Calculated properties

| Formula | Space group | Case | Method | Theoretical VBM–CBM gap [eV] | observed |
|---|---|---|---|---|---|
| KBiTi2O6 | I4mm | - | HSE | 4.27 | K0.5Bi0.5TiO3 (alloy, P4mm): optical gap 3.01 eV (ceramic, direct, UV-visible) |
| RbFeO₂ | #40 | - | r²SCAN | 2.76 | - |
| GeTe₂ | #122 | - | r²SCAN+rVV10 | 0.40 | GeTe2 (phase not stated): optical gap 0.82 eV (film, annealed at 100 °C, partly crystallised, Tauc plot) |
| Si₃O₆N | #36 | start: r²SCAN | GW (G0W0@r²SCAN) | 9.99 | - |
| Sr₂LuTaO₆ | #148 | - | HSE | 5.43 | - |
| ZrO₂ | #137 | - | HSE | 5.71 | band gap 5.8 eV (tetragonal) |
| Mn₄AsBr₅ | #88 | - | r²SCAN+U+rVV10 | 2.66 | - |
| baddeleyite-type TaON | - | - | an optimally tuned hybrid with spin-orbit coupling | 2.99 | band gap 2.5 eV |
| famatinite-type Cu₃SbSe₄ | - | - | HSE | 0.00 | band gap 0.31 eV |
| CuAlGeS₄ | #74 | - | HSE06 with spin-orbit coupling | 0.98 | - |
| calcite-type InBO₃ | - | - | HSE | 4.70 | band gap 5.3 eV (calcite type, powder) |
| NaPtTaTe3 | P21/m | - | r²SCAN | 0.00 | - |
| BaMnFeOSe2 | P21/m | - | HSE | 3.00 | - |
| KAgBi₂O₄ | #12 | - | HSE06 with spin-orbit coupling | 2.94 | - |
| SrPt₂ | #191 | - | GGA-PBE | 0.00 | SrPt2 (C15, Fd-3m): band gap 0 eV (a metal, no gap) |
| EuNb₂VN₄ | #164 | - | r²SCAN | 0.00 | - |